First-principles data

crystal & symmetry & case & measured & functional & remark & result \\
\hline
fluorite-type plumbous fluoride & - & - & a = 5.93 Å (CaF2 type (C1), phase stable above 200 C) & B3LYP & - & cell length a 6.003 Å \\
In4 P6 S18 & P21/c, No. 14 & lattice parameters and atomic positions from r2SCAN+rVV10 & - & DD-RSH-CAM with spin-orbit coupling & - & calculated direct band gap 3.11 eV \\
Heusler Fe2VSn & - & - & volume 13.23 Å³/atom (diffraction) & r2SCAN & - & cell volume per atom 13.8 Å3/atom \\
disodium telluride & Fm-3m, No. 225 & lattice parameters and atomic positions from r2SCAN+rVV10 & - & r²SCANh & - & calculated direct band gap 3.18 eV \\
ThCr2Si2-type BaPd2As2 & I4/mmm, No. 139 & - & - & HSEsol & - & formation enthalpy -0.91 eV per atom \\
CaF2-type cobalt disilicide & - & - & Debye temperature 520 K (calorimetric, low-temperature specific heat) & MS2 & - & speed of sound for longitudinal waves 7.25 km/s; transverse elastic wave velocity 3.33 km/s; ΘD 478 K \\
neodymium(III) phosphate & P21/c, No. 14 & - & bulk modulus 127 GPa (polycrystal) & PBE+D3 & - & bulk modulus B 119 GPa \\
thiospinel iron thiochromite & - & - & formation enthalpy -566.8 kJ/mol (daubreelite, 298.15 K) & OFR2 & - & formation enthalpy -0.76 eV per atom \\
HoMnO3 & P63cm & - & volume 12.43 Å³/atom (diffraction) & optB86b-vdW & - & cell volume per atom 12.2 Å3/atom \\
O20 P5 Rb3 Ti3 & Pca21, No. 29 & - & a = 18.297, b = 6.304, c = 14.794 Å (orthorhombic, single crystal, 296.15 K, single-crystal XRD, on the paper's own axes) & PBE+D3 & - & cell length a 18.404 Å; cell parameter along the b axis 6.343 Å; unit cell dimension c 14.886 Å \\
defect chalcopyrite cadmium gallium sulfide & - & - & a = 5.577, c = 10.08 Å (thiogallate) & SCAN & - & cell length a 5.574 Å; unit cell dimension c 10.218 Å \\
Ba3 Ge1 S5 & Pnma, No. 62 & - & a = 12.053, b = 9.55, c = 8.598 Å (296 K, diffraction, on the paper's own axes) & B3LYP & - & cell length a 12.387 Å; cell parameter along the b axis 9.655 Å; unit cell dimension c 8.915 Å \\
cubic strontium difluoride & Fm-3m, No. 225 & - & shear modulus 34.5 GPa, Young's modulus 89 GPa, Poisson's ratio 0.288 (260 K, Hill average of single-crystal elastic constants), C11 124.6 GPa (single crystal, 300 K), C12 43.05 GPa (fluorite, single crystal, 300 K, ultrasonic) & RPBE & - & shear modulus (isotropic average) 28.1 GPa; Young's modulus (isotropic average) 72.0 GPa; isotropic transverse contraction ratio 0.281; stiffness matrix element C11 104 GPa; stiffness matrix element C12 29.9 GPa; stiffness matrix element C13 29.9 GPa \\
chlorargyrite (silver monochloride) & - & - & static permittivity 11.2 (293 K, at 10 kHz) & r²SCAN+D3 & - & εs 10.1 \\
indium monoantimonide & - & - & longitudinal speed of sound 3.59 km/s (293 K), transverse speed of sound 1.91 km/s (293 K), Debye temperature 200 K (calorimetric, limit at 0 K) & PBEsol & - & speed of sound for longitudinal waves 3.53 km/s; transverse elastic wave velocity 1.92 km/s; ΘD 194 K \\
LiNbO3-type lithium metatantalate & - & - & a = 5.143 Å (298 K) & PBE0 & - & cell length a 5.137 Å; unit cell dimension c 13.787 Å \\
uranium diboride & P6/mmm, No. 191 & - & - & AM05 & - & magnetization M 0.00 μ_B/atom \\
cubic Laves phase NbCr2 & - & - & formation enthalpy -0.0723 eV/atom (298 K) & PBE0 & - & formation enthalpy 0.70 eV per atom \\
PbBrF & P4/nmm & - & volume 22.10 Å³/atom (diffraction) & PBE+D3 & - & cell volume per atom 22.3 Å3/atom \\
potassium red bronze (KMo3O9) & - & structure from r2SCAN with a Hubbard U correction & - & PBE0 & - & calculated energy band gap 1.65 eV \\
CaMgSi & Pnma & - & volume 22.93 Å³/atom (296 K, diffraction) & RPBE & - & cell volume per atom 23.7 Å3/atom \\
hexagonal gallium monosulfide & - & - & bulk modulus 37 GPa & optB88-vdW & - & bulk modulus B 34 GPa \\
rubidium cobalt trifluoride & Pm-3m, No. 221 & - & RbCoF3 (phase not stated): ordered moment 3 μB (for Co, 4.2 K) & r2SCAN & - & m_spin(Co) 2.60 μB \\
powellite (calcium molybdenum oxide) & - & - & highest zone-centre phonon 877 cm⁻¹ (Raman spectroscopy) & PBE0 & without LO-TO splitting & top zone-centre optical mode 928 cm^-1 \\